## trigonal Sn$_4$HfSe$_{10}$ [P$\bar{3}$m1]
sX-LDA results
calculated energy gap: 0.85 eV

## Y2InGaAl3P7 [Cm]
hybrid DFT (HSE06) results
calculated energy gap: 2.00 eV

## hexagonal ferrous sulfide (FeS) [P6$_3$/mmc]
hybrid DFT (HSE06) results
remark: doubtful: a missing or small moment may come from starting with too little spin, or none
calculated energy gap: 0.48 eV
experimental value: FeS (hexagonal troilite, P-62c): band gap = 0.04 eV

## trigonal TlAu$_6$La$_2$ [P$\bar{3}$m1], lattice fixed to that of La$_2$Au$_6$Al
HISS results
calculated energy gap: 0.00 eV

## orthorhombic Y$_4$La [Cmmm]
MS-PBEl results
calculated energy gap: 0.00 eV

## monoclinic PdLa$_4$O$_7$ [C2/m], -4.5% strain along [100], no Poisson relaxation
EV93 results
calculated energy gap: 0.54 eV

## orthorhombic ordered Sc$_{0.6}$In$_{0.4}$N [Immm], under biaxial strain of +3% in the (100) plane, other dimensions fixed
DFT (r2SCAN) results
calculated energy gap: 1.26 eV

## BeO [Fm-3m]
DFT (PBEsol) results
calculated energy gap: 8.29 eV
experimental value: BeO (P63mc): band gap = 10.6 eV

## Sr2PdH4 [I4/mmm], on the lattice of Ca2PdH4
GW (G0W0 from r2SCAN) results
calculated energy gap: 1.32 eV

## trigonal Hf$_2$LiCl$_6$ [P$\bar{3}$1m], pressurized to 1.5 GPa
DFT (r2SCAN) results
calculated energy gap: 0.00 eV

## V2Ta2Mo3 [C2/m], on the lattice of V2W2Mo3
hybrid DFT (HSE06) results
calculated energy gap: 0.00 eV

## monoclinic calcium pyroniobate (Ca$_2$Nb$_2$O$_7$) [C2/m], +2% isotropic strain within the (001) plane
vdW-DF-C09 results
calculated energy gap: 3.97 eV
experimental value: unstrained Ca2Nb2O7 (phase not stated): band gap = 4.3 eV (powder)

## tetragonal SnNiRu$_2$Si$_2$ [P4/mmm], lattice fixed to that of Ru$_2$NiGeSi$_2$
hybrid DFT (HSE06) results
calculated energy gap: 0.00 eV

## Sn4Ge4SeSTe6 [Pm], +2% biaxial strain in the (001) plane, other dimensions held
PBE0 results
calculated energy gap: 1.40 eV

## paramelaconite (Cu$_4$O$_3$), under uniaxial strain of -0.75% in the [100] direction
hybrid DFT (HSE06) results
remark: doubtful
calculated energy gap: 1.84 eV
experimental value: Cu4O3 (I41/amd): band gap = 1.34 eV (film, UV-visible transmission)

## SrCa3SiGe [Pmc21, no. 26]
hybrid DFT (HSE06) results
calculated energy gap: 0.82 eV

## K2S3 [Cmc21], +1.6% uniaxial strain along [100]
MVS results
calculated energy gap: 1.78 eV

## orthorhombic ordered TiCl$_{1.5}$Br$_{1.5}$ [Amm2], -1.5% isotropic strain within the (010) plane
DFT (LDA) results
remark: doubtful: the gap is so narrow that the bands may be crossed or inverted
calculated energy gap: 0.02 eV

## trigonal Pt$_2$TiSe$_3$Te$_3$ [P31m]
HSE06+D3(BJ) results
calculated energy gap: 0.42 eV

## CoCuInSb [P2/m], on the lattice of CoAuInSb
DFT (r2SCAN) results
calculated energy gap: 0.00 eV

## cubic Hg$_3$BeS$_4$ [P$\bar{4}$3m]
TPSSh results
calculated energy gap: 1.08 eV

## triclinic C$_7$H$_6$ClNO$_2$ [P$\bar{1}$], pressurized to 1.5 GPa
DD-r2SCANH results
calculated energy gap: 6.09 eV

## La3CuPbS7 [P63]
DFT (PBEsol) results
calculated energy gap: 0.73 eV

## rhombohedral PbSnAs$_2$ [R3m]
HISS results
calculated energy gap: 0.00 eV